Simulation summary

rock-salt RbBr
functional: r²SCAN
V/N: 41 Å³ per atom
lab value: volume = 40.65 Å³/atom (diffraction)

TiSi2O6 (C222), P2 order with 33% unlike pairs
functional: LDA
V/N: 15 Å³ per atom

Al2NP (P3m1, No. 156), biaxially strained by +2% in the (0001) plane
functional: PET-OMat-S (machine-learned potential)
V/N: 16 Å³ per atom

WTiS3Se (P3m1, No. 156), under 1.5 GPa
functional: rev-vdW-DF2
V/N: 18 Å³ per atom

Ce2BiO2 (I4/mmm, No. 139)
functional: PET-OMat-S (machine-learned potential)
V/N: 21 Å³ per atom
lab value: volume = 22.35 Å³/atom (diffraction)

NiSe (P42/mmc, No. 131)
functional: PBE
V/N: 19 Å³ per atom
lab value: NiSe (P63/mmc): volume = 15.55 Å³/atom (diffraction)

MgSnS2 (P-6m2, No. 187)
functional: rev-vdW-DF2
V/N: 29 Å³ per atom

Ti2NbVN4 (R3m, No. 160)
functional: MACE-MPA-0 (machine-learned potential)
V/N: 10 Å³ per atom